Q: What does PBEsol give for Ge2SeTe (space group R3m)?
A: The computed max. energy gap near EF is 0.398 eV and the computed occupied-unoccupied gap is 0.398 eV.

Q: What does HSE06 give for Ru_Fe in orthorhombic FeAgF₄ (space group Cmcm) (1 of 6 replaced) (remark: not the ground state; doubtful)?
A: The computed max. energy gap near EF is 1.815 eV.

Q: What does HSE06 give for monoclinic TiMg₄SiO₈ (space group C2/m)?
A: The computed max. energy gap near EF is 4.518 eV and the computed occupied-unoccupied gap is 4.518 eV.

Task: estimate the LDA result for sphalerite ZnTe.
Answer: computed max. energy gap near EF 1.141 eV and computed occupied-unoccupied gap 1.141 eV
In the lab, it shows a band gap of 2.26 eV.

Task: estimate the HSE06 result for GaAl3Sb4 (space group Cc).
Answer: computed max. energy gap near EF 1.614 eV and computed occupied-unoccupied gap 1.614 eV

Q: What does HSE06 give for Vac_As⁰ (site 1 of 2) in orthorhombic ordered Ga₀.₅Al₀.₅P₀.₂₅As₀.₇₅ (space group Amm2) (32-atom supercell) (remark: doubtful: the run may have ended in a false, metastable or unconverged electronic or spin state)?
A: The computed max. energy gap near EF is 0.516 eV, the total spin moment ms of the cell is 0.000 μ_B and the maximum local spin moment is 0.000 μ_B.

Q: What does HSE06 give for Se_S in 3R beta-CuCNS (space group R3m) (1 of 8 replaced)?
A: The computed max. energy gap near EF is 3.435 eV and the computed occupied-unoccupied gap is 3.435 eV.
In experiments on CuCNS (β, R3m), the optical gap is 3.6 eV (p-type, absorption edge at 345 nm, diffuse reflectance).

Q: What does HSE06 give for Vac_O⁰ (next to 3 Mg and 1 Sn) in cubic SnHfMg₄O₈ (space group F-43m) (28-atom supercell)?
A: The computed max. energy gap near EF is 2.907 eV and the computed occupied-unoccupied gap is 2.907 eV.